## MnIrCoGe [#216]
DFT (LDA) results
computed band gap: 0.00 eV

## Hg2Mn2SeTe3 [#156]
PET-OMat-S (machine-learned potential) results
volume: 32.9 Å³/atom

## RhCuF6 [#12], C2/m configuration, 33% heteroatomic pairs
rVV10 results
formation energy: -1.57 eV/atom

## BaSnO3 [P21/m]
DFT (r2SCAN) results
volume: 21.1 Å³/atom
experiment: BaSnO3 (Pm-3m): volume = 13.87 Å³/atom (diffraction)

## AuPF6 [Fm-3m]
DFT (r2SCAN) results
remark: doubtful
volume: 17.5 Å³/atom

## NbSe2 [P63/mmc], -1.5% uniaxial strain along [1-100]
GFN1-xTB (tight binding) results
volume: 17.3 Å³/atom
experiment: unstrained NbSe2 (P-6m2): volume = 22.24 Å³/atom (diffraction)

## PtPbH6 [#166]
vdW-DF-cx results
hole mass (harmonic mean over directions): 1.097 m_e

## Y4LuP5 [I4/m], +3% biaxial strain in the (001) plane
LAK results
reflectance at 589 nm: 35.61 %
refractive index at 589 nm: 3.455
extinction coefficient at 589 nm: 1.272
refractive index at 193 nm: 1.981
extinction coefficient at 193 nm: 2.038

## CdGePBi [#24]
PET-OMat-S (machine-learned potential) results
formation energy: 0.09 eV/atom

## Hf2PtNiSi4 [#6], -0.75% isotropic strain within the (001) plane
DFT (r2SCAN) results
lattice constant a: 5.167 Å
lattice constant b: 3.893 Å
lattice constant c: 5.812 Å
density: 10.27 g/cm³
mean distance to the nearest neighbour: 2.499 Å
shortest distance from Hf to its first shell of neighbours: 2.665 Å

## Sr2LuInTe4 [#10], in the Sr2LaInTe4 lattice
hybrid DFT (HSE06) results
computed band gap: 0.69 eV

## La2STeH2 [P-3m1], +3% uniaxial strain along [1-100]
DFT (r2SCAN) results
hole mass (harmonic mean over directions): 0.761 m_e
energy relative to the unstrained cell: 6.580 meV/atom
uniaxial stress, positive in tension: 3.395 GPa

## LuCoF5 [C2/c]
PET-OMat-S (machine-learned potential) results
bulk modulus: 93 GPa

## La2LuNi9 [#166]
SevenNet-0 (machine-learned potential) results
shear modulus (Hill average): 36.59 GPa
Young's modulus (Hill average): 99.68 GPa
elastic constant C11: 170.4 GPa
elastic constant C12: 101.6 GPa
elastic constant C13: 85.60 GPa
elastic constant C33: 197.8 GPa

## Ruddlesden–Popper Li2SrNb2O7 [#139], -1% isotropic strain within the (001) plane
DFT-PBEsol results
energy relative to the unstrained cell: 2.591 meV/atom
mean in-plane stress, positive in tension: -3.480 GPa

## NbVRu3Si2 [#160], +1% isotropic strain within the (0001) plane
DFT-PBEsol results
volume: 14.5 Å³/atom

## Cd4STe3 [#160]
HSEsol results
computed smallest direct gap: 0.960 eV

## VNi [#123]
TM results
formation energy: -0.18 eV/atom

## Ca3Au2Cd2Sb4 [#164]
hybrid DFT (HSE06) results
computed band gap: 0.00 eV

## Co3CuAl3 [#160]
DFT-PBEsol results
remark: doubtful
volume: 12.3 Å³/atom

## Pd2InTe [#187]
rVV10 results
density of states within about 0.2 eV of the Fermi level: 0.564 states/eV per atom
mean Fermi velocity: 4.753 10⁵ m/s

## Cu4SiGeTe6 [#8]
HSE12s results
computed band gap: 0.00 eV

## MgLaNi2Ga2 [#164], (0001)-plane biaxial strain: +2.4%, cell clamped out of plane
vdW-DF-C09 results
density of states within about 0.2 eV of the Fermi level: 0.642 states/eV per atom
energy relative to the unstrained cell: 15.18 meV/atom
mean in-plane stress, positive in tension: 5.222 GPa

## Ba4Sr3MgGe4 [#6], +2.25% isotropic strain within the (001) plane
hybrid DFT (HSE06) results
computed smallest direct gap: 0.585 eV
energy relative to the unstrained cell: 5.136 meV/atom
mean in-plane stress, positive in tension: 0.976 GPa